Calculated properties

DFT-r2SCAN run on GaAl2N3 (C222, No. 21), at 5 gigapascals finished: computed band gap Eg = 3.92 eV; vs measured: GaAl2N3 (alloy, P63mc): band gap = 4.87 eV (film, optical transmittance and reflectance)
DFT-PBEsol run on CaZn2P2 (P-3m1, No. 164), +3% equibiaxial strain in (10-10) (remark: without LO-TO splitting) finished: ω_max(Γ) = 288 cm^-1
AM05 run on MnFe3 (R-3m, No. 166) finished: magnetic moment = 1.82 Bohr magnetons per atom
DFT-PBEsol run on ordered Sn0.5Ge0.5N (Ima2, No. 46) finished: distance from Sn to its farthest first-shell neighbor = 2.252 Å
DFT-PBEsol run on GePbCSn (Pmm2, No. 25) finished: DOS near EF (about ±0.2 eV) = 0.343 states/eV per atom, average vF = 6.273 10⁵ m/s
HSE06@PBE run on ordered Al0.75In0.25As (P-43m, No. 215), ε_[110] = -1%, uniaxial finished: computed smallest direct gap = 1.868 eV
DFT-PBE run on PbAl2TiO6 (P4/mmm, No. 123), at 2.5 gigapascals finished: average volume per atom = 10.1 Å^3/atom
DFT-HSE06 run on VTe2, sheet finished: ionization potential = 5.28 eV
DFT-PBEsol run on Ti2TaNbCo8 (R3m, No. 160), ε_[11-20] = +4.5%, uniaxial finished: length of lattice vector c = 22.61 Å, crystallographic density Dx = 9.543 g cm⁻³, average distance from each atom to its closest neighbor = 2.400 Å, shortest bond length from Co to its first coordination sphere = 2.320 Å, distance from Co to its farthest first-shell neighbor = 2.941 Å, mean strain normal to the load axis = -1.123 %
r2SCAN+D4 run on wurtzite AlSb (P63mc) finished: computed smallest direct gap = 1.408 eV; vs measured: AlSb (zincblende, F-43m): smallest direct gap = 2.22 eV (298 K, electroreflectance)
PBE+U run on Eu4Sc7Ru4 (Fm-3m, No. 225) finished: formation enthalpy = 0.05 eV/atom
WC run on hcp Ag (P63/mmc, No. 194), +1.2% equibiaxial strain in (10-10) finished: DOS near EF (about ±0.2 eV) = 0.289 states/eV per atom, average vF = 13.05 10⁵ m/s
DFT (LDA) run on GeMoCSn (R3m), on the lattice of GeVCSn finished: DOS near EF (about ±0.2 eV) = 0.767 states/eV per atom, average vF = 4.133 10⁵ m/s
DFT-PBE run on Pt finished: DOS near EF (about ±0.2 eV) = 1.775 states/eV per atom, average vF = 4.383 10⁵ m/s, isotropic shear modulus μ (Hill approximation) = 58.70 GPa, Young's modulus E in the Hill approximation = 163.6 GPa, single-crystal elastic constant C11 = 311.6 GPa, single-crystal elastic constant C12 = 228.0 GPa; vs measured: shear modulus = 61 GPa (fcc), Young's modulus = 170 GPa (fcc), C11 = 346.7 GPa (cubic, single crystal), C12 = 250.7 GPa (cubic, single crystal)
DFT-r2SCAN run on rutile (TiO2), uniaxial ε_[001] = +3%, ε⊥ = 0 finished: computed band gap Eg = 2.29 eV; vs measured: unstrained TiO2 (rutile, P42/mnm): band gap = 3.0 eV
DFT-PBEsol run on GaP (R-3m), +2% biaxial strain in the (11-20) plane finished: computed smallest direct gap = 1.041 eV; vs measured: unstrained GaP (zincblende, F-43m): smallest direct gap = 2.78 eV (300 K, at zone centre)